First-principles data

DFT (r2SCAN) gives hexagonal Y5IrSn3 intermetallic in P6_3/mcm a cell volume per atom of 26.8 A^3/atom.
DFT (r2SCAN) predicts that ScZr11N16 in Pm has a cell volume per atom of 11.7 A^3/atom.
DFT (r2SCAN) gives rhombohedral MgTiSi2Te6 in R3 a cell volume per atom of 31.0 A^3/atom.
DFT (r2SCAN) predicts that rhombohedral gadolinium ruthenium rhodium germanide (GdRu15RhGe15) in R3 has a cell volume per atom of 14.7 A^3/atom.
r2SCANh gives tetragonal Ag16Ga8AlB7O32 in I-4 a cell volume per atom of 11.4 A^3/atom.
r2SCAN+rVV10 predicts that hexagonal sodium platinum telluride (Na6Pt2Te3) in P6/mmm has a cell volume per atom of 31.3 A^3/atom.
DFT (r2SCAN) predicts that orthorhombic calcium nitride (CaN7) in Fmmm has a cell volume per atom of 21.1 A^3/atom.
r2SCAN+rVV10 gives tetragonal rubidium rhodium antimonide (RbRh2Sb2) in I4/mmm a cell volume per atom of 26.0 A^3/atom.
r2SCAN+rVV10 predicts that hexagonal Sr4MgSiTe2Se in P6_3/mmc has a cell volume per atom of 32.1 A^3/atom.
r2SCAN+rVV10 predicts that orthorhombic BaSrBiInS5 in Cmc2_1 has a cell volume per atom of 26.1 A^3/atom.
r2SCAN+rVV10 gives triclinic lead titanium tin oxide (Pb3Ti2SnO12) in P-1 a cell volume per atom of 12.0 A^3/atom.
r2SCAN+rVV10 predicts that tetragonal barium hafnium nitride (BaHfN2) in P4/nmm has a cell volume per atom of 17.7 A^3/atom.
r2SCANh predicts that triclinic Ag8MnGa7O8S8 in P1 has a cell volume per atom of 18.5 A^3/atom.
DFT (r2SCAN) predicts that Sr2GaTaO6 in I4/m has a cell volume per atom of 12.3 A^3/atom. Experiment gives it a volume of 12.27 Å³/atom (298 K, diffraction).
r2SCAN+rVV10 gives rhombohedral MgCN2 in R-3m a cell volume per atom of 10.8 A^3/atom.
DFT (r2SCAN) predicts that orthorhombic LiNiAu6 intermetallic in Pmmm has a cell volume per atom of 16.1 A^3/atom.
DFT (r2SCAN) gives hexagonal Pr4Y3Ni3 intermetallic in P6_3mc a cell volume per atom of 26.3 A^3/atom.
DFT (r2SCAN) gives trigonal nickel zirconium telluride (NiZr7Te14) in P-3 a cell volume per atom of 29.6 A^3/atom.
r2SCAN+D4 gives trigonal Ga2SiS2 in P-3m1 a cell volume per atom of 21.4 A^3/atom.
DFT (r2SCAN) gives orthorhombic iron aluminum boride (Fe2AlB2) in Cmmm a cell volume per atom of 9.1 A^3/atom. In the lab, Fe2AlB2 (Cmmm) shows a volume of 9.28 Å³/atom (diffraction).
DFT (r2SCAN) predicts that tetragonal hafnium copper zinc germanide (Hf2CuZnGe2) in P4_2/mmc has a cell volume per atom of 16.3 A^3/atom.
DFT (r2SCAN) gives TaNbNi6 in P-6m2 a cell volume per atom of 12.0 A^3/atom.
DFT (r2SCAN) gives cubic yttrium nickel tin germanide (Y6Ni16SnGe6) in Fm-3m a cell volume per atom of 14.8 A^3/atom.
r2SCAN+rVV10 gives wurtzite AlAs a cell volume per atom of 22.7 A^3/atom. In the lab, AlAs (F-43m) shows a volume of 22.67 Å³/atom (diffraction).
r2SCAN+rVV10 predicts that BAsSe3 in P21/c has a cell volume per atom of 26.2 A^3/atom.
DFT (r2SCAN) predicts that orthorhombic thallium nickel sulfide (Tl3Ni6S8) in Amm2 has a cell volume per atom of 21.8 A^3/atom.
DFT (r2SCAN) gives perovskite PrGaO3 a cell volume per atom of 11.7 A^3/atom.
DFT (r2SCAN) gives tetragonal terbium nickel germanide (TbNiGe) in I4_1md a cell volume per atom of 18.8 A^3/atom.
DFT (r2SCAN) predicts that ZnBeS2 in Cm has a cell volume per atom of 16.9 A^3/atom.
r2SCANh predicts that monoclinic ZnUHf22O24N16 in Pm has a cell volume per atom of 13.9 A^3/atom.
DFT (r2SCAN) predicts that TiC in P63/mmc has a cell volume per atom of 10.3 A^3/atom. Experiment gives TiC (Fm-3m) a volume of 10.13 Å³/atom (diffraction).
DFT (r2SCAN) gives Hf3Zr3Mo4N6S8Br4F2 in P1 a cell volume per atom of 19.4 A^3/atom.